Computed values

MACE-MPA-0 (machine-learned potential) gives Fe4GeSi3 (space group R3) (+1% biaxial strain in the (0001) plane) an energy relative to the unstrained cell of 2.582 meV/atom and a mean in-plane stress, positive in tension of 3.592 GPa.
r²SCAN gives tetragonal W2CuNiAl8 (space group P4/mmm) a volume of 17.4 Å³/atom.
GGA-PBE predicts that CsCl-type TlI (space group Pm-3m) has a volume of 39.2 Å³/atom. Experimentally, it has a volume of 36.99 Å³/atom (diffraction).
GGA-PBEsol gives orthorhombic ordered Hf1.5Ti0.5N (space group Amm2) a volume of 14.3 Å³/atom.
PBE+U predicts that triclinic Na4NiTeO6 (space group P-1) has a largest spin moment on one atom of 1.770 μB.
GGA-PBEsol predicts that cubic PdSn (space group Pm-3m) has a volume of 18.2 Å³/atom. When PdSn (Pnma) is measured, the volume is 18.74 Å³/atom (diffraction).
SevenNet-l3i5 (machine-learned potential) predicts that rhombohedral HgSnSiO (space group R3m) has a lowest optical phonon at the zone centre (negative if imaginary) of 30.18 cm⁻¹.
GGA-PBEsol gives GaAl3O6 (space group R-3) (R-3 order with 12% unlike pairs) a formation energy of -2.85 eV/atom.
PBE+D3(BJ) predicts that orthorhombic PbSi3C4 (space group Pmm2) has an electron effective mass of 0.30 m_e.
r²SCAN predicts that Pt2GeSi (space group Pmc21) (-1.5% biaxial strain in the (001) plane) has a density of states within about 0.2 eV of the Fermi level of 0.229 states/eV per atom, an energy relative to the unstrained cell of 5.952 meV/atom and a mean in-plane stress, positive in tension of -3.981 GPa.
PBE+U predicts that Lu2FeO4 (space group Cmce) has a largest spin moment on one atom of 3.690 μB.
LDA (VWN) gives orthorhombic PtAg2H2 (space group Immm) (ε_[010] = +1.5%, uniaxial) a calculated band gap of 0.00 eV.
PET-OMAD-S (machine-learned potential) gives monoclinic ordered Ga0.5Al0.5Sb (space group Cm) (ε_[001] = -0.8%, uniaxial) an energy relative to the unstrained cell of 0.358 meV/atom and a uniaxial stress, positive in tension of -0.492 GPa.
GGA-PBEsol predicts that Y2MgSnO6 (space group P4/mmm) (on the lattice of La2MgSnO6) has a mean distance to the nearest neighbour of 2.106 Å and a mean distance from the Y site to its 12 nearest neighbours of 2.829 Å.
GGA-PBEsol gives ZrTa4C5 (space group C2/m) (+0.8% biaxial strain in the (001) plane) a density of states within about 0.2 eV of the Fermi level of 0.288 states/eV per atom, an energy relative to the unstrained cell of 3.194 meV/atom and a mean in-plane stress, positive in tension of 5.539 GPa.
SevenNet-l3i5 (machine-learned potential) predicts that cubic La3Tl (space group Pm-3m) has a formation energy of -0.26 eV/atom.
PET-OMat-S (machine-learned potential) predicts that rhombohedral Pd3Cu3Sn2 (space group R3m) has an elastic constant C44 of 18.05 GPa, a Poisson's ratio (Hill average) of 0.433, a longitudinal speed of sound in a polycrystal of 3.896 km/s, a transverse speed of sound in a polycrystal of 1.338 km/s and an elastic Debye temperature of 181.5 K.
PBE+D3(BJ) predicts that monoclinic ordered InP0.25As0.75 (space group Cm) has a volume of 27.8 Å³/atom.
GGA-PBE predicts that rhombohedral AgAuAl (space group R3m) (constrained to the AgCuAl lattice) has a mean distance to the nearest neighbour of 2.625 Å and a mean distance from the Au site to its 12 nearest neighbours of 2.805 Å.
GGA-PBE gives orthorhombic ordered Cu3Sn0.5Ge0.5 (space group Pmm2) (ε_[010] = -0.8%, uniaxial) a lattice constant a of 4.293 Å, a lattice constant b of 5.494 Å, a lattice constant c of 4.689 Å, a density of 8.598 g/cm³, a mean distance to the nearest neighbour of 2.628 Å and a shortest distance from Ge to its first shell of neighbours of 2.636 Å.
GGA-PBE predicts that PtFeCo (space group I4mm) (remark: doubtful) has a lattice constant c of 10.14 Å.
MACE-MPA-0 (machine-learned potential) predicts that Ag2S (space group Cmcm) (+2.4% biaxial strain in the (100) plane) (remark: doubtful: it relaxed to a cell whose proportions differ from the given one's by over 8%) has a volume of 23.7 Å³/atom. Experimentally, unstrained Ag2S (P21/c) has a volume of 18.95 Å³/atom (diffraction).
PBE+U gives orthorhombic HoEuReB2 (space group Pnma) a volume of 19.5 Å³/atom.
GGA-PBE predicts that SrCl2 (space group P42/mnm) (remark: without LO-TO splitting) has a highest zone-center phonon of 223 cm-1.
GGA-PBEsol gives LaLuCO (space group R3m) (-1.5% uniaxial strain along [0001]) an energy relative to the unstrained cell of 1.928 meV/atom and a uniaxial stress, positive in tension of -2.420 GPa.
rev-vdW-DF2 gives hexagonal ordered W0.5Mo0.5N (space group P63/mmc) a volume of 10.1 Å³/atom.
GGA-PBE predicts that cubic Ti3NbC4 (space group P-43m) (ε_[110] = -1%, uniaxial) has a density of states within about 0.2 eV of the Fermi level of 0.400 states/eV per atom.
GGA-PBEsol predicts that K2NiF4-type K2MnF4 has a lattice constant a of 4.176 Å, a lattice constant c of 13.11 Å, a density of 3.038 g/cm³, a mean distance to the nearest neighbour of 2.225 Å, a shortest distance from Mn to its first shell of neighbours of 2.088 Å and a longest distance from Mn to its first shell of neighbours of 2.096 Å. When K2MnF4 (I4/mmm) is measured, a = 4.171, c = 13.259 Å (tetragonal) and the density is 3 g/cm³ (K2NiF4 type, pycnometry).
PET-OMat-S (machine-learned potential) gives Ta3Mo3Si2C4 (space group P3m1) a lowest optical phonon at the zone centre (negative if imaginary) of 58.04 cm⁻¹.
GGA-PBEsol predicts that orthorhombic Mo2Co3Pt3 (space group Pmmm) has a density of 15.02 g/cm³, a mean distance to the nearest neighbour of 2.594 Å, a lattice constant a of 3.659 Å, a lattice constant b of 3.818 Å, a lattice constant c of 7.550 Å and a mean distance from the Pt site to its 12 nearest neighbours of 2.664 Å.
CHGNet 0.3.0 (machine-learned potential) predicts that rhombohedral ordered Ga0.5Al0.5Sb0.75As0.25 (space group R3m) (ε_biax = -0.5% in the (11-20) plane) has a volume of 27.8 Å³/atom.
optB88-vdW predicts that tetragonal Ti4CN (space group I-4m2) has a density of states within about 0.2 eV of the Fermi level of 0.539 states/eV per atom.